Simulation summary

CsBrF$_{2}$ (R$\bar{3}$m, rhombohedral)
functional: AM05
remark: doubtful
reciprocal of the direction-averaged inverse hole effective mass: 3.788 m₀

Si$_{2}$C$_{3}$ (C2/m, monoclinic)
functional: r²SCAN
reciprocal of the direction-averaged inverse hole effective mass: 0.404 m₀

Cu$_{7}$Ag$_{2}$ (P$\bar{3}$1m, trigonal), applied [0001]–[1$\bar{1}$00] shear of +1.5%
functional: GGA-PBEsol
remark: doubtful
N(E) within ~0.2 eV of E$_{F}$: 0.268 states/eV per atom

GeSi$_{5}$ (P3m1, trigonal), uniaxial strain ∥ [11$\bar{2}$0]: -1.2%
functional: r²SCAN
lattice parameter along the a axis: 3.851 Å
c lattice constant: 19.15 Å
density: 2.900 g/cm³
nearest-neighbor distance averaged over all atoms: 2.355 Å
shortest Si–X distance (X in the first shell): 2.348 Å
longest Si bond length in the first coordination shell: 2.412 Å

Na$_{2}$MnSnTe$_{4}$ (P$\bar{4}$, tetragonal)
functional: TASK
remark: doubtful
reciprocal of the direction-averaged inverse hole effective mass: 6.971 m₀

Mg$_{6}$InAl (P4/mmm, tetragonal)
functional: HSE
computed bandgap: 0.00 eV

Hf3ZrIn2C2 (P-6m2)
functional: PET-OMat-S (machine-learned potential)
E$_{form}$: -0.74 eV atom⁻¹

SrLaAsSe (R3m)
functional: HSE
computed bandgap: 1.41 eV

LaTa2Si2C (P4/mmm)
functional: MACE-MPA-0 (machine-learned potential)
Hill-averaged shear modulus G$_{H}$: 83.03 GPa
polycrystalline Young's modulus (Hill): 210.6 GPa
C$_{11}$: 317.9 GPa
C$_{12}$: 109.3 GPa
C$_{13}$: 90.99 GPa
C$_{33}$: 190.6 GPa

CrCo3 (Pm-3m)
functional: GGA-PBEsol
E$_{form}$: 0.01 eV atom⁻¹

V$_{5}$Ru$_{3}$ (P4/mmm, tetragonal)
functional: PET-OMAD-S (machine-learned potential)
softest optical mode frequency at q = 0 (negative if unstable): 88.93 cm-1

MgCd$_{6}$ZnS$_{8}$ (P$\bar{4}$2m, tetragonal), under 1 GPa
functional: PET-OMat-S (machine-learned potential)
mean atomic volume: 24.5 Å3/atom

rosiaite-type PbSb$_{2}$O$_{6}$, uniaxial [1$\bar{1}$00] strain of +1.5%, laterally clamped
functional: GGA-PBEsol
reciprocal of the direction-averaged inverse hole effective mass: 0.682 m₀
energy relative to the unstrained structure: 2.035 meV atom⁻¹
longitudinal stress in uniaxial tension (+) or compression (−): 3.319 GPa

reidite (ZrSiO$_{4}$), under 12 GPa
functional: HSE
computed bandgap: 6.25 eV
measured: ZrSiO4 (I41/amd) at ambient pressure: band gap 7.1 eV (estimate from synchrotron-excited luminescence spectra)

Ni2CuIn5 (Imm2)
functional: DFT-LDA
E$_{form}$: 0.04 eV atom⁻¹

Mo$_{4}$Pd$_{5}$Pt$_{3}$ (C2, monoclinic)
functional: r²SCAN
N(E) within ~0.4 eV of E$_{F}$: 0.614 states/eV per atom